## ZnCu2SiS4 [Pmn21]
GGA-PBEsol results
remark: without LO-TO splitting
highest-frequency Γ mode without LO–TO splitting: 510 1/cm

## ordered TiGe0.5Si0.5 [No. 38]
LDA results
N(E) within ~0.4 eV of E_F: 0.624 states/eV per atom

## Ti4NiAg [No. 123]
r²SCAN results
atomic volume: 15.8 Å3/atom

## In5P4Sb [Cm], +3% uniaxial strain along [100], other dimensions held
PET-OMAD-S+D3(BJ) (machine-learned potential) results
remark: without LO-TO splitting
highest-frequency Γ mode without LO–TO splitting: 321 1/cm

## Yb2ScInO [No. 123]
MACE-MPA-0 (machine-learned potential) results
elastic modulus C44: 56.85 GPa
ν_H: 0.227
longitudinal sound velocity v_l (polycrystalline): 3.663 km s⁻¹
isotropic aggregate V_S: 2.178 km s⁻¹
elastic-constant Debye temperature T_D: 259.9 K

## Ta2VSi2Ge [No. 65]
GGA-PBEsol results
remark: without LO-TO splitting
highest-frequency Γ mode without LO–TO splitting: 418 1/cm

## SrBi2HfO6 [R3], at 4 GPa
GGA-PBEsol results
remark: without LO-TO splitting
highest-frequency Γ mode without LO–TO splitting: 634 1/cm

## In2AlBAs4 [No. 38]
r²SCAN results
remark: without LO-TO splitting
highest-frequency Γ mode without LO–TO splitting: 521 1/cm

## ZrMo [No. 129]
SOGGA results
N(E) within ~0.2 eV of E_F: 0.989 states/eV per atom

## LaZnPO [No. 166], under uniaxial strain of -4.5% in the [11-20] direction, other dimensions fixed
GGA-PBEsol results
remark: without LO-TO splitting
highest-frequency Γ mode without LO–TO splitting: 414 1/cm

## 2H-WSe2 [P63/mmc], +1.5% shear strain between [11-20] and [0001]
rVV10 results
softest optical mode frequency at q = 0 (negative if unstable): 20.47 1/cm
mean κ_lat (T = 300 K): 30.22 W/m·K
lattice contribution to the thermal conductivity normal to the c axis at room temperature: 44.15 W/m·K
κ_L along the c axis at room temperature: 2.365 W/m·K
directionally averaged lattice thermal conductivity at room temperature without isotope scattering: 32.31 W/m·K
measured: unstrained WSe2 (P63/mmc): thermal conductivity = 40 W/(m K) (in the basal plane, 295 K, time-domain thermoreflectance), thermal conductivity = 2.2 W/(m K) (along c, 295 K, time-domain thermoreflectance)

## Rh2NiAl3 [No. 123]
HSE results
atomic volume: 12.7 Å3/atom

## TiNiGe [No. 187]
MS-B86bl results
N(E) within ~0.2 eV of E_F: 0.644 states/eV per atom
average band velocity magnitude at E_F: 3.113 10⁵ m/s

## AlHfPd2 [No. 123]
HSEsol results
theoretical bandgap: 0.00 eV
measured: AlHfPd2 (L2_1, Fm-3m): band gap = 0 eV (a metal, no gap)

## Li3Cu [No. 25]
LDA results
formation energy per atom: 0.04 eV per atom

## YCoSi [P4/nmm]
r²SCAN results
N(E) within ~0.2 eV of E_F: 0.513 states/eV per atom
spin polarisation near the Fermi level: 14.68 %
highest spin magnetic moment among all atomic sites: 0.125 μB